DFT results

* Ba₃GeO (space group Pnma), +2.4% shear strain between [001] and [100]: evGW0@PBEsol calculated band gap 0.4 eV; vs expt.: unstrained Ba3GeO (orthorhombic inverse perovskite, Pnma): band gap = 0.58 eV (ceramic, 300 K, diffuse reflectance)
* AlFeMn₂Ta₂ (space group Cmcm): HISS calculated band gap 0.0 eV
* Bi₈O₈Te₃S (space group P4/mmm), +1.5% shear strain between [110] and [001]: HSE calculated band gap 0.3 eV
* CuFeC₅N₆O (space group I4mm), +0.8% biaxial strain in the (110) plane: GGA-PBEsol calculated band gap 0.9 eV